rhombohedral YPt$_{2}$Al intermetallic in R-3m; r2SCAN meta-GGA; density: 11.02 g/cm³; mean distance to the nearest neighbour: 2.686 Å; lattice constant a: 4.328 Å; lattice constant c: 14.10 Å; mean distance from the Pt site to its 10 nearest neighbours: 2.826 Å
orthorhombic scandium hafnium selenide (Sc$_{2}$HfSe$_{4}$) in Cmmm; r2SCAN meta-GGA; density: 6.162 g/cm³; mean distance to the nearest neighbour: 2.692 Å; lattice constant a: 7.750 Å; lattice constant b: 10.72 Å; lattice constant c: 3.790 Å; mean distance from the Se site to its first shell of neighbours: 2.704 Å
K4AgCl5 in R-3m; r2SCAN meta-GGA; density: 2.561 g/cm³; mean distance to the nearest neighbour: 3.037 Å; lattice constant a: 4.339 Å; lattice constant c: 52.69 Å; mean distance from the K site to its 6 nearest neighbours: 3.117 Å
orthorhombic zirconium vanadium carbide (ZrV$_{2}$C$_{2}$) in Immm; r2SCAN meta-GGA; density: 5.854 g/cm³; mean distance to the nearest neighbour: 2.072 Å; lattice constant a: 3.113 Å; lattice constant b: 3.996 Å; lattice constant c: 9.900 Å; mean distance from the V site to its 4 nearest neighbours: 2.024 Å
orthorhombic Zr$_{4}$AgCu intermetallic in Cmmm; r2SCAN meta-GGA; density: 7.283 g/cm³; mean distance to the nearest neighbour: 2.940 Å; lattice constant a: 4.591 Å; lattice constant b: 11.59 Å; lattice constant c: 4.596 Å; mean distance from the Ag site to its 8 nearest neighbours: 2.940 Å
monoclinic Nb$_{5}$VMo$_{2}$ intermetallic in C2; DFT (PBEsol); density: 8.965 g/cm³; mean distance to the nearest neighbour: 2.711 Å; lattice constant a: 5.524 Å; lattice constant b: 9.092 Å; lattice constant c: 5.544 Å; β of the conventional cell: 109.8 °
orthorhombic Al$_{2}$Na$_{2}$PoTe$_{3}$ in Fmm2; r2SCAN meta-GGA; density: 4.777 g/cm³; mean distance to the nearest neighbour: 2.859 Å; lattice constant a: 6.903 Å; lattice constant b: 11.78 Å; lattice constant c: 11.83 Å; mean distance from Po to its 2 nearest neighbours: 2.733 Å
monoclinic GaInSTe$_{2}$ in Cc; r2SCAN meta-GGA; density: 4.905 g/cm³; mean distance to the nearest neighbour: 2.436 Å; lattice constant a: 12.62 Å; lattice constant b: 7.226 Å; lattice constant c: 8.168 Å; β of the conventional cell: 120.9 °
trigonal V$_{2}$Fe intermetallic in P-3m1; r2SCAN meta-GGA; density: 7.329 g/cm³; mean distance to the nearest neighbour: 2.468 Å; lattice constant a: 4.072 Å; lattice constant c: 4.977 Å; mean distance from the Fe site to its 8 nearest neighbours: 2.492 Å
rhombohedral Al$_{2}$In$_{3}$P$_{3}$Sb$_{2}$ in R3m; r2SCAN meta-GGA; density: 4.502 g/cm³; mean distance to the nearest neighbour: 2.538 Å; lattice constant a: 4.239 Å; lattice constant c: 52.26 Å; mean distance from the P site to its 4 nearest neighbours: 2.548 Å
Mn2Au3Cu in P4/mmm; DFT (PBEsol); density: 14.14 g/cm³; mean distance to the nearest neighbour: 2.714 Å; lattice constant a: 2.862 Å; lattice constant c: 10.96 Å; mean distance from the Au site to its 12 nearest neighbours: 2.772 Å
rhombohedral Ga$_{4}$NP$_{3}$ in R3m; r2SCAN meta-GGA; density: 4.455 g/cm³; mean distance to the nearest neighbour: 2.204 Å; lattice constant a: 3.706 Å; lattice constant c: 36.27 Å; mean distance from the Ga site to its first shell of neighbours: 2.263 Å
rhombohedral strontium aluminum tin oxide (SrAl$_{2}$SnO$_{6}$) in R-3; r2SCAN meta-GGA; density: 4.454 g/cm³; mean distance to the nearest neighbour: 1.969 Å; lattice constant a: 5.085 Å; lattice constant c: 17.80 Å; mean distance from Al to its 6 nearest neighbours: 1.940 Å
monoclinic Zr$_{2}$S$_{3}$Se in Pm; r2SCAN+rVV10; density: 4.193 g/cm³; mean distance to the nearest neighbour: 2.582 Å; lattice constant a: 5.967 Å; lattice constant b: 3.702 Å; lattice constant c: 6.411 Å; β of the conventional cell: 90.13 °
orthorhombic tantalum molybdenum silicide (TaMoSi$_{2}$) in Pmm2; DFT (PBEsol); density: 9.214 g/cm³; mean distance to the nearest neighbour: 2.568 Å; lattice constant a: 2.987 Å; lattice constant b: 3.844 Å; lattice constant c: 5.228 Å; mean distance from the Ta site to its 12 nearest neighbours: 2.813 Å
OF2 in I41/amd; HSE06+D3; density: 1.730 g/cm³
hexagonal In$_{2}$Sn intermetallic in P6$_{3}$/mmc; r2SCAN meta-GGA; density: 7.162 g/cm³; mean distance to the nearest neighbour: 3.122 Å; mean distance from the Sn site to its 11 nearest neighbours: 3.349 Å
LiGaGe in F-43m; r2SCAN meta-GGA; density: 4.705 g/cm³; mean distance to the nearest neighbour: 2.577 Å; lattice constant a: 5.951 Å; mean distance from the Ga site to its 4 nearest neighbours: 2.577 Å [experiment: LiGaGe (hexagonal, P63mc): density 4.84 g/cm³ (from lattice constants)]
Cd2SeS in P3m1, 2 + 2 superlattice; r2SCAN meta-GGA; density: 5.146 g/cm³; mean distance to the nearest neighbour: 2.583 Å; lattice constant a: 4.251 Å; lattice constant c: 13.85 Å; mean distance from S to its 4 nearest neighbours: 2.566 Å; mean distance from Se to its 4 nearest neighbours: 2.638 Å
Zn2SnSe2S2 in C2; HSE06 hybrid DFT; density: 4.543 g/cm³; mean distance to the nearest neighbour: 2.398 Å; lattice constant a: 12.22 Å; lattice constant b: 5.592 Å; lattice constant c: 5.627 Å; β of the conventional cell: 116.3 °
Ca2Fe3CoSi4 in C222; r2SCAN meta-GGA (remark: doubtful); density: 4.471 g/cm³; mean distance to the nearest neighbour: 2.456 Å; lattice constant a: 5.526 Å; lattice constant b: 10.19 Å; lattice constant c: 5.524 Å; mean distance from Fe to its 4 nearest neighbours: 2.351 Å
monoclinic HfTa$_{4}$ intermetallic in C2/m; DFT (PBEsol); density: 16.37 g/cm³; mean distance to the nearest neighbour: 2.831 Å; lattice constant a: 13.71 Å; lattice constant b: 4.667 Å; lattice constant c: 2.882 Å; β of the conventional cell: 97.13 °
orthorhombic TaYN$_{2}$O in Fmm2; HSE06 hybrid DFT; density: 8.481 g/cm³; mean distance to the nearest neighbour: 2.052 Å; lattice constant a: 7.707 Å; lattice constant b: 8.048 Å; lattice constant c: 7.926 Å; mean distance from the Y site to its 8 nearest neighbours: 2.597 Å
cubic rubidium hexaiodotellurate; r2SCAN meta-GGA; density: 4.317 g/cm³; mean distance to the nearest neighbour: 3.219 Å; lattice constant a: 11.77 Å; mean distance from the Rb site to its 12 nearest neighbours: 4.162 Å
orthorhombic YMgNO in Pmc2$_{1}$; HSE06 hybrid DFT; density: 4.160 g/cm³; mean distance to the nearest neighbour: 2.081 Å; lattice constant a: 3.873 Å; lattice constant b: 6.161 Å; lattice constant c: 4.793 Å; mean distance from the Y site to its 4 nearest neighbours: 2.252 Å
monoclinic Sn$_{3}$Ge$_{3}$Se$_{3}$STe$_{2}$ in Cm; DFT (PBEsol); density: 6.002 g/cm³; mean distance to the nearest neighbour: 2.744 Å; lattice constant b: 4.122 Å; lattice constant c: 8.336 Å; mean distance from Se to its 3 nearest neighbours: 2.811 Å; mean distance from S to its 3 nearest neighbours: 2.673 Å
trigonal hafnium nickel phosphide (HfNi$_{2}$P$_{2}$) in P-3m1; DFT (PBEsol); density: 8.579 g/cm³; mean distance to the nearest neighbour: 2.283 Å; lattice constant a: 3.678 Å; lattice constant c: 5.913 Å; mean distance from the Hf site to its 6 nearest neighbours: 2.634 Å
monoclinic Ga$_{3}$AlGeO$_{8}$ in Cm; r2SCAN meta-GGA; density: 5.288 g/cm³; mean distance to the nearest neighbour: 1.845 Å; lattice constant a: 12.06 Å; lattice constant b: 2.973 Å; lattice constant c: 9.344 Å; β of the conventional cell: 125.1 °
Ba3Y4O9 in R3; r2SCAN meta-GGA; density: 5.555 g/cm³; mean distance to the nearest neighbour: 2.307 Å; lattice constant a: 6.095 Å; lattice constant c: 25.41 Å; mean distance from Ba to its 3 nearest neighbours: 2.680 Å [experiment: a = 6.11, c = 25.187 Å (293 K, X-ray and neutron powder diffraction)]
cubic Zn$_{4}$OTe$_{3}$ in P-43m, (001) plane strained biaxially by -1.5%; r2SCAN meta-GGA; density: 5.918 g/cm³; mean distance to the nearest neighbour: 2.279 Å; shortest distance from O to its first shell of neighbours: 2.069 Å; longest distance from O to its first shell of neighbours: 2.069 Å; strain normal to the (001) plane: 1.815 %
monoclinic HfTe$_{2}$Se in P2$_{1}$/m; r2SCAN+D3(BJ); density: 7.995 g/cm³; mean distance to the nearest neighbour: 2.772 Å; lattice constant a: 5.623 Å; lattice constant b: 3.826 Å; lattice constant c: 10.07 Å; β of the conventional cell: 100.5 °
tetragonal Ti$_{3}$GeO$_{8}$ in P-4m2; r2SCAN meta-GGA; density: 2.039 g/cm³; mean distance to the nearest neighbour: 1.774 Å; lattice constant a: 5.831 Å; lattice constant c: 8.248 Å; mean distance from Ti to its 4 nearest neighbours: 1.803 Å; mean distance from Ge to its 4 nearest neighbours: 1.734 Å